Simulation summary

Task: estimate the EAM (force field) result for NiCu in Cmmm.
Answer: atomic volume 12 A^3/atom

Q: What does DFT-r2SCAN give for Mg3LaMn4O12 in Im-3?
A: The theoretical lowest unoccupied minus highest occupied band energy on the Brillouin-zone sampling grid (can exceed the band gap, 0 if smaller than 0.1 eV) is 0.00 eV.

Q: What does DFT-PBEsol give for ordered NbAs0.5P0.5 in Imm2 (-1.5% biaxial strain in the (001) plane)?
A: The maximum first-shell bond length around phosphorus is 2.525 Å and the perpendicular strain ε_⊥ along the (001) normal is 1.572 %.

Task: estimate the DFT-PBE result for SmCr9Ga4C in I4/mcm.
Answer: atomic volume 14 A^3/atom

Task: estimate the DFT-PBE result for hafnium dioxide in I4_1/amd (on the lattice of TiO2).
Answer: theoretical minimum vertical band gap 4.764 eV
Experimentally, unstrained HfO2 (monoclinic, P21/c) has a smallest direct gap of 5.61 eV (powder, 300 K, diffuse reflectance).

Task: estimate the DFT-PBEsol result for ZrPtS4 in P-3m1 (remark: doubtful: it includes the strain energy of another functional's geometry).
Answer: formation energy per atom -1.0 eV atom⁻¹

Task: estimate the DFT-PBE result for delta′-niobium mononitride in P6_3/mmc.
Answer: atomic volume 11 A^3/atom
When NbN (P63/mmc) is measured, the volume is 10.55 Å³/atom (diffraction).

Task: estimate the DFT-PBEsol result for InGa2PBi2 in I-4m2 (-1.5% biaxial strain in the (001) plane).
Answer: lattice parameter a 4.256 Å, cell parameter along the c axis 19.11 Å, volumetric mass density 6.747 g/cm3, nearest-neighbor distance averaged over all atoms 2.604 Å, shortest P–neighbor distance in the first coordination shell 2.465 Å and maximum first-shell bond length around phosphorus 2.465 Å

Task: estimate the DFT-r2SCAN result for PbTiCSn in Pmm2 (at 1 GPa) (remark: doubtful).
Answer: average Fermi velocity 4.354 10⁵ m/s

Task: estimate the MACE-MPA-0+D3(BJ) (machine-learned potential) result for a two-dimensional crystal of molybdenum(IV) selenide (+1% biaxial strain in its plane).
Answer: minimum optical phonon frequency ω_min at the Γ point (imaginary modes negative) 151.4 cm-1

Task: estimate the EAM (force field) result for Ni2AuAg in Pmm2.
Answer: compression modulus 138 GPa

Q: What does rev-vdW-DF2 give for ordered HfSi0.75Ge0.25 in P2/m (remark: doubtful)?
A: The DOS near E_F (about ±0.2 eV) is 0.451 states/eV per atom.

Q: What does HSE06@PBE give for zirconium orthogermanate in P321 (at 0.5 GPa)?
A: The theoretical minimum vertical band gap is 5.846 eV.

Q: What does DFT-PBEsol give for HfNb3O8 in Cm (on the lattice of HfTi3O8)?
A: The nearest-neighbor distance averaged over all atoms is 1.912 Å and the mean first-shell distance at the Nb site is 2.012 Å.

Q: What does PET-OMat-S (machine-learned potential) give for InGa4AlAs6 in P3m1?
A: The minimum optical phonon frequency ω_min at the Γ point (imaginary modes negative) is 33.07 cm-1.

Task: estimate the SevenNet-l3i5 (machine-learned potential) result for Ga2Al2GeO8 in Cm (+2% uniaxial strain along [001]).
Answer: atomic volume 11 A^3/atom